Formula; Symmetry; Case; Functional; Result; measured
Ag5Sn; No. 65; -; LAK; enthalpy of formation 0.07 eV per atom; -
SrMgCoGa2; P4/mmm; -; SOGGA; "density of states N(E) averaged over approximately E_F ± 0.4 eV 0.585 states/eV per atom; spin polarization near the Fermi level 0.75 %"; -
CuHg2BSe4; I-4; -; mBEEF; atomic volume 22.5 A^3/atom; -
Pb4Cd2Se3S3; No. 47; superlattice, 1/1 stacking; hybrid DFT (HSE06); computed energy gap 0.91 eV; -
bcc Mo; -; -; WC; "density of states N(E) averaged over approximately E_F ± 0.4 eV 0.673 states/eV per atom; polycrystalline shear modulus in the Voigt-Reuss-Hill approximation 126.7 GPa; aggregate Young's modulus Y (VRH) 330.6 GPa; second-order elastic constant C11 493.6 GPa; second-order elastic constant C12 176.0 GPa; second-order elastic constant C44 108.9 GPa"; shear modulus 125.6 GPa, Young's modulus 320 GPa (fiber), C11 464.7 GPa (bcc, single crystal, listed beside 0 K calculations), C12 176 GPa (single crystal, 293 K, ultrasonic), C44 109 GPa (single crystal, 293 K)
tetragonal YSi2; -; -; DFT (r2SCAN); atomic volume 19.2 A^3/atom; YSi2 (P6/mmm): volume 17.53 Å³/atom (diffraction)
CdHgSn2Se2; Pccm; 1 + 1 superlattice; hybrid DFT (HSE06); computed energy gap 0.00 eV; -
wurtzite-derived Mg2PN3; -; -; DFT (r2SCAN); computed energy gap 4.36 eV; band gap 5.0 eV (powder, diffuse reflectance)